La2IrIn8 in P4/mmm, +2.4% biaxial strain in the (001) plane; CHGNet 0.3.0 (machine-learned potential); volume per atom: 26 A^3/atom; vs experiment: unstrained La2IrIn8 (P4/mmm): volume = 24.79 Å³/atom (293 K, diffraction)
NaYBi6 in P4/mmm, -1% biaxial strain in the (001) plane; DFT-PBEsol; volume per atom: 29 A^3/atom
ordered W0.5Mo0.5S0.25Te1.75 in Pm, ε_[100] = +2%, uniaxial; rev-vdW-DF2; me*: 0.65 m_e
Ba2ZrTiO6 in Fm-3m, started as Fm-3m; DFT-PBEsol (remark: without LO-TO splitting); highest optical phonon frequency at Γ: 770 cm^-1
ordered RuGe0.25Si0.75 in R3, (0001)-plane biaxial strain: -1.5%; DFT-HSE06 (remark: doubtful); calculated direct band gap: 0.645 eV
Hf2Mo3N5 in R-3m; DFT-PBEsol; formation energy from the elements: -0.9 eV/atom
PtPdSi in I-4m2, using the PtNiSi cell parameters; optB88-vdW; N(E) within ~0.2 eV of EF: 0.388 states/eV per atom; average Fermi velocity: 7.228 10⁵ m/s
TaW2MoSe8 in Pmm2; PBE+D3(BJ); formation energy from the elements: -0.6 eV/atom